InAl$_5$N$_6$ (P3m1) was studied in MACE-MPA-0+D3(BJ) (machine-learned potential), where its formation energy per atom equals -1.25 eV per atom.
Within SevenNet-0 (machine-learned potential), Fe2Co3Pt3 (P-4m2) is found to have a shear modulus (VRH average) of 43.18 GPa, a Young's modulus E in the Hill approximation of 120.3 GPa, a c$_{11}$ of 223.9 GPa, a c$_{12}$ of 187.7 GPa, a c$_{13}$ of 157.6 GPa and a c$_{33}$ of 240.1 GPa.
Within HSE06@PBE, NaYF$_4$ (R$\bar{3}$m) is found to have a calculated minimum direct energy gap of 9.287 eV.
In$_2$Ga$_2$P$_2$SbAs (Pm) (Pm ordered phase, 46% dissimilar pairs) was studied in PBE0 (remark: doubtful: it includes the strain energy of another functional's geometry), where its energy relative to the Pm ordering with 62% unlike pairs equals 21.66 meV atom⁻¹.
Within PBE+rVV10L+U, shandite Co$_3$Sn$_2$S$_2$ ((0001) plane strained biaxially by +1%, remaining dimensions unchanged) is found to have a net magnetization of 0.43 μ_B/atom. In experiments on Co3Sn2S2 (R-3m), the net moment is 0.129 μB/atom (roughly, at 2 K, by SQUID magnetometry, on a single crystal).
Y$_2$O$_2$Te (I4/mmm) ((001) in-plane biaxial strain of +2%) was studied in PBEsol, where its volume per atom equals 19.1 Å³/atom.
Within PET-OMat-S (machine-learned potential), Hf$_3$Nb$_3$CN$_5$ (P4mm) (remark: without LO-TO splitting) is found to have a highest-frequency Γ mode without LO–TO splitting of 581 cm^-1.
TiMoCN (P3m1) (-0.5% uniaxial strain along [0001]) was studied in PBE, where its density of states within about 0.2 eV of the Fermi energy equals 0.884 states/eV per atom, its average electron speed at the Fermi level equals 2.595 10⁵ m/s, its strain energy per atom equals 0.270 meV atom⁻¹ and its σ$_{uniaxial}$ (tensile > 0) equals -1.950 GPa.